The (010) surface of Ta2Pd in Fmmm (12.8 Å film) was studied in HSE12, where its calculated bandgap energy equals 0.00 eV. Within PBEsol, Ba3SrO8 in Fmmm is found to have a calculated bandgap energy of 1.84 eV. a (101)-oriented La$_{2}$Sc$_{4}$Ge$_{3}$O$_{2}$ surface in I4/mmm, no. 139 (8.4 Å film) was studied in HSE12s, where its calculated bandgap energy equals 0.00 eV. Within HSE06, Nb$_{2}$CuZn$_{3}$ in P6$_{3}$/mmc, no. 194 is found to have a calculated bandgap energy of 0.00 eV. a (001)-oriented SrNiSi surface in P2$_{1}$3, no. 198 (9.4 Å film) was studied in PBEsol, where its calculated bandgap energy equals 0.00 eV. a (010)-oriented arsenopyrite-type FeAsSe surface (11.6 Å film) was studied in HSE06, where its calculated bandgap energy equals 0.44 eV. Measurements on bulk FeAsSe (P21/c) find a band gap of 0.6 eV (Arrhenius slope of resistivity). Within HSE06, a (100)-oriented dicopper tin trisulfide surface in Cmc2$_{1}$, no. 36 (17.0 Å film) is found to have a calculated bandgap energy of 1.08 eV. Within GW (G0W0@PBEsol), an ultrathin sheet of ilmenite SnTiO$_{3}$ (1 layer) is found to have a calculated bandgap energy of 4.63 eV. Experimentally, bulk SnTiO3 (R-3) has a band gap of 1.82 eV (powder, diffuse reflectance). a (010)-oriented zinc monoselenide surface in Pmmn, no. 59 (12.3 Å film) was studied in HSE06, where its calculated bandgap energy equals 2.63 eV. Measurements on bulk ZnSe (sphalerite, F-43m) find a band gap of 2.58 eV (at Γ). Within HSE12s, a (11$\bar{2}$0)-oriented IrRh$_{2}$Pt surface in R$\bar{3}$m, no. 166 (5.4 Å film) is found to have a calculated bandgap energy of 0.00 eV. a (100)-oriented RuWO$_{5}$ surface in Pmma, no. 51 (3.8 Å film) was studied in rev-vdW-DF2, where its calculated bandgap energy equals 0.00 eV. a (010)-oriented MgY$_{3}$Pd$_{2}$CuAl$_{2}$ surface in Amm2, no. 38 (18.5 Å film) was studied in HSE06, where its calculated bandgap energy equals 0.00 eV. An ultrathin sheet of WSSe in Pnma, no. 62 (1 layer) was studied in HISS, where its calculated bandgap energy equals 2.25 eV. As measured, WSSe (P3m1) has an optical gap of 1.84 eV (film, 1 layer, photoluminescence band centre). Within HSE06, a (11$\bar{2}$0)-oriented Ti$_{3}$TaIn$_{2}$C$_{2}$ surface in P3m1, no. 156 (4.7 Å film) is found to have a calculated bandgap energy of 0.00 eV. Within HSE03, the (11-20) surface of Ti4CuAl3 in R3m (7.1 Å film) is found to have a calculated bandgap energy of 0.00 eV. Within HSE06, a (11$\bar{2}$0)-oriented RbScTe$_{2}$ surface in P6$_{3}$/mmc, no. 194 (8.5 Å film) is found to have a calculated bandgap energy of 2.16 eV.